formula & space group & observed & method & result \\
\hline
MnTa4S8 & P63/mmc & - & r2SCAN & dω/dP of the highest-frequency phonon 2.4 cm-1/GPa; Grüneisen parameter γ_i of the highest-wavenumber mode 0.38; min. Grüneisen γ (modes ≥ 50 cm-1) 0.38; bulk modulus B 63 GPa \\
BiSbSe3 & Pnma, no. 62 & - & r2SCAN+rVV10 & dω/dP of the highest-frequency phonon -3.8 cm-1/GPa; Grüneisen parameter γ_i of the highest-wavenumber mode -0.51; min. Grüneisen γ (modes ≥ 50 cm-1) -0.8; bulk modulus B 27 GPa \\
BaY2PdO5 & P4/mbm, no. 127 & - & r2SCAN & dω/dP of the highest-frequency phonon 5.9 cm-1/GPa; Grüneisen parameter γ_i of the highest-wavenumber mode 1.21; min. Grüneisen γ (modes ≥ 50 cm-1) 0.72; bulk modulus B 146 GPa \\
CaSb2F8 & C2/m, no. 12 & - & r2SCAN+rVV10 & dω/dP of the highest-frequency phonon 6.8 cm-1/GPa; Grüneisen parameter γ_i of the highest-wavenumber mode 0.40; min. Grüneisen γ (modes ≥ 50 cm-1) -1.8; bulk modulus B 32 GPa \\
Fe2P2O7 & P21/c & - & r2SCAN+U & dω/dP of the highest-frequency phonon 4.4 cm-1/GPa; Grüneisen parameter γ_i of the highest-wavenumber mode 0.35; min. Grüneisen γ (modes ≥ 50 cm-1) -1.3; bulk modulus B 94 GPa \\
AuBe5-type ZrNi5 & F-43m, no. 216 & - & r2SCAN & dω/dP of the highest-frequency phonon 4.0 cm-1/GPa; Grüneisen parameter γ_i of the highest-wavenumber mode 1.97; min. Grüneisen γ (modes ≥ 50 cm-1) 0.3; bulk modulus B 197 GPa \\
SiC & P3m1 & SiC (phase not stated): bulk modulus = 234 GPa & r2SCAN & dω/dP of the highest-frequency phonon 4.5 cm-1/GPa; Grüneisen parameter γ_i of the highest-wavenumber mode 1.08; min. Grüneisen γ (modes ≥ 50 cm-1) -0.03; bulk modulus B 228 GPa \\
Al2SiO4F2 & Pnma, no. 62 & bulk modulus = 170.1 GPa (topaz, single crystal, 293 K, Reuss value from single-crystal elastic constants) & r2SCAN & dω/dP of the highest-frequency phonon 5.5 cm-1/GPa; Grüneisen parameter γ_i of the highest-wavenumber mode 0.88; min. Grüneisen γ (modes ≥ 50 cm-1) 0.12; bulk modulus B 164 GPa \\
Cs3MnH5 & I4/mcm, no. 140 & - & r2SCAN & dω/dP of the highest-frequency phonon 42.7 cm-1/GPa; Grüneisen parameter γ_i of the highest-wavenumber mode 0.39; min. Grüneisen γ (modes ≥ 50 cm-1) 0.16; bulk modulus B 12 GPa \\
kyanite (Al2SiO5) & P-1 & bulk modulus = 193 GPa (kyanite, K' = 4) & r2SCAN & dω/dP of the highest-frequency phonon 4.0 cm-1/GPa; Grüneisen parameter γ_i of the highest-wavenumber mode 0.75; min. Grüneisen γ (modes ≥ 50 cm-1) 0.66; bulk modulus B 191 GPa \\
rhombohedral chromium(III) sulfide & - & - & r2SCAN & dω/dP of the highest-frequency phonon 6.0 cm-1/GPa; Grüneisen parameter γ_i of the highest-wavenumber mode 1.21; min. Grüneisen γ (modes ≥ 50 cm-1) 0.0; bulk modulus B 73 GPa \\
Li2MnF5 & C2/c, no. 15 & - & r2SCAN+U & dω/dP of the highest-frequency phonon 6.6 cm-1/GPa; Grüneisen parameter γ_i of the highest-wavenumber mode 0.60; min. Grüneisen γ (modes ≥ 50 cm-1) 0.08; bulk modulus B 55 GPa \\
InGa2AlO6 & C2/c, no. 15 & - & r2SCAN & dω/dP of the highest-frequency phonon 4.9 cm-1/GPa; Grüneisen parameter γ_i of the highest-wavenumber mode 1.16; min. Grüneisen γ (modes ≥ 50 cm-1) -1.4; bulk modulus B 179 GPa \\
Pt2Si3 & P63/mmc, no. 194 & - & r2SCAN & dω/dP of the highest-frequency phonon 3.6 cm-1/GPa; Grüneisen parameter γ_i of the highest-wavenumber mode 1.83; min. Grüneisen γ (modes ≥ 50 cm-1) 1.6; bulk modulus B 179 GPa \\
ZrPdSi & Pnma & - & r2SCAN & dω/dP of the highest-frequency phonon 3.7 cm-1/GPa; Grüneisen parameter γ_i of the highest-wavenumber mode 1.76; min. Grüneisen γ (modes ≥ 50 cm-1) 1.48; bulk modulus B 171 GPa \\
G-phase Ti6Co16Si7 & - & - & r2SCAN & dω/dP of the highest-frequency phonon 4.1 cm-1/GPa; Grüneisen parameter γ_i of the highest-wavenumber mode 1.60; bulk modulus B 196 GPa \\
MgIn2SnO6 & R3, no. 146 & - & r2SCAN & dω/dP of the highest-frequency phonon 5.4 cm-1/GPa; Grüneisen parameter γ_i of the highest-wavenumber mode 1.38; min. Grüneisen γ (modes ≥ 50 cm-1) 0.67; bulk modulus B 161 GPa \\
calcium metaborate dihydrate & C2/c, no. 15 & - & r2SCAN & dω/dP of the highest-frequency phonon -6.3 cm-1/GPa; Grüneisen parameter γ_i of the highest-wavenumber mode -0.12; min. Grüneisen γ (modes ≥ 50 cm-1) -0.47; bulk modulus B 74 GPa \\
theta-alumina & - & Al2O3 (R-3c): bulk modulus = 250 GPa (ceramic, 293 K, 99.8% Al2O3, 0.2% MgO, 96% dense) & r2SCAN & dω/dP of the highest-frequency phonon 4.3 cm-1/GPa; Grüneisen parameter γ_i of the highest-wavenumber mode 1.04; min. Grüneisen γ (modes ≥ 50 cm-1) -0.39; bulk modulus B 204 GPa \\
Ni2AuSn4 & R-3m, no. 166 & - & r2SCAN & dω/dP of the highest-frequency phonon 4.8 cm-1/GPa; Grüneisen parameter γ_i of the highest-wavenumber mode 2.40; min. Grüneisen γ (modes ≥ 50 cm-1) 1.7; bulk modulus B 100 GPa \\
La5Sn3 & P63/mcm & - & r2SCAN & dω/dP of the highest-frequency phonon 3.9 cm-1/GPa; Grüneisen parameter γ_i of the highest-wavenumber mode 1.30; min. Grüneisen γ (modes ≥ 50 cm-1) -1.3; bulk modulus B 47 GPa \\
γ′-TiCo3 & - & - & r2SCAN & dω/dP of the highest-frequency phonon 2.8 cm-1/GPa; Grüneisen parameter γ_i of the highest-wavenumber mode 1.84; min. Grüneisen γ (modes ≥ 50 cm-1) 1.4; bulk modulus B 200 GPa \\
yttrium carbodiimide & C2/m, no. 12 & - & r2SCAN & dω/dP of the highest-frequency phonon 6.9 cm-1/GPa; Grüneisen parameter γ_i of the highest-wavenumber mode 0.32; min. Grüneisen γ (modes ≥ 50 cm-1) -0.55; bulk modulus B 96 GPa \\
SrMg2Pd & Cmcm & - & r2SCAN & dω/dP of the highest-frequency phonon 4.9 cm-1/GPa; Grüneisen parameter γ_i of the highest-wavenumber mode 0.73; min. Grüneisen γ (modes ≥ 50 cm-1) 0.58; bulk modulus B 36 GPa \\
BiMnSbO6 & P-31c, no. 163 & - & r2SCAN+U & dω/dP of the highest-frequency phonon 4.5 cm-1/GPa; Grüneisen parameter γ_i of the highest-wavenumber mode 0.98; min. Grüneisen γ (modes ≥ 50 cm-1) -0.82; bulk modulus B 149 GPa \\
TaNi2 & I4/mmm & - & r2SCAN & dω/dP of the highest-frequency phonon 1.8 cm-1/GPa; Grüneisen parameter γ_i of the highest-wavenumber mode 1.61; min. Grüneisen γ (modes ≥ 50 cm-1) 1.61; bulk modulus B 233 GPa \\
Ba5Bi3 & P63/mcm, no. 193 & - & r2SCAN+rVV10 & dω/dP of the highest-frequency phonon 5.9 cm-1/GPa; Grüneisen parameter γ_i of the highest-wavenumber mode 1.30; min. Grüneisen γ (modes ≥ 50 cm-1) 0.5; bulk modulus B 25 GPa \\
SrSi2O5 & Cmce, no. 64 & - & r2SCAN & dω/dP of the highest-frequency phonon 3.6 cm-1/GPa; Grüneisen parameter γ_i of the highest-wavenumber mode 0.41; min. Grüneisen γ (modes ≥ 50 cm-1) 0.25; bulk modulus B 128 GPa \\
dicalcium nitride & R-3m, no. 166 & bulk modulus = 48.9 GPa (powder, synchrotron XRD in a diamond anvil cell without pressure medium) & r2SCAN+rVV10 & dω/dP of the highest-frequency phonon 9.4 cm-1/GPa; Grüneisen parameter γ_i of the highest-wavenumber mode 0.77; min. Grüneisen γ (modes ≥ 50 cm-1) 0.6; bulk modulus B 35 GPa \\
CuInO(PO4) & Pnma & - & r2SCAN & dω/dP of the highest-frequency phonon 4.0 cm-1/GPa; Grüneisen parameter γ_i of the highest-wavenumber mode 0.50; min. Grüneisen γ (modes ≥ 50 cm-1) -14.1; bulk modulus B 142 GPa \\
copper thiochromite & Fd-3m, no. 227 & - & r2SCAN & dω/dP of the highest-frequency phonon 7.4 cm-1/GPa; Grüneisen parameter γ_i of the highest-wavenumber mode 1.87; min. Grüneisen γ (modes ≥ 50 cm-1) -0.2; bulk modulus B 98 GPa \\
Ga4AsP3 & P-43m, no. 215 & - & r2SCAN & dω/dP of the highest-frequency phonon 5.3 cm-1/GPa; Grüneisen parameter γ_i of the highest-wavenumber mode 1.24; min. Grüneisen γ (modes ≥ 50 cm-1) -0.9; bulk modulus B 84 GPa \\